crystal  space group  case  theory  calculated band gap [eV]  measured
zinc(II) selenide (ZnSe)  -  [110]–[001] shear strain: +3.6%  hybrid DFT (HSE06)  2.31  unstrained ZnSe (F-43m): band gap 2.8 eV (0 K)
vacancy-ordered double perovskite cesium zirconium bromide  Fm-3m, cubic  -  hybrid DFT (HSE06)  3.85  Cs2ZrBr6 (Fm-3m): optical gap 3.76 eV (nanostructure, UV-visible absorption onset)
orthorhombic lanthanum tantalate  -  (010) biaxial strain, ε = -1.2%  hybrid DFT (HSE06)  5.01  -
InGaAlAs3  Cm  -  hybrid DFT (HSE06)  1.39  -
Ga4As2PSb  I-4, tetragonal  -  hybrid DFT (HSE06)  1.18  -
Ga3Al2P3As2  R3m  -  HSEsol  1.84  -
Ti2TaAu intermetallic  Ama2, orthorhombic  -  hybrid DFT (HSE06)  0.00  -
magnesium cadmium mercury telluride MgCd2Hg2Te5  Imm2, orthorhombic  -  hybrid DFT (HSE06)  1.08  -
hafnium platinum silicide HfPtSi  F-43m, cubic  under uniaxial strain of +1% in the [001] direction  SCAN  1.60  -
Zn3HgSe2Te2  Pm, monoclinic  -  DD-r²SCANH  1.09  -
VMn3  Pm-3m  -  hybrid DFT (HSE06)  0.00  -
scandium titanium bismuth antimonide Sc2Ti2BiSb  I4mm, tetragonal  -  rVV10  0.00  -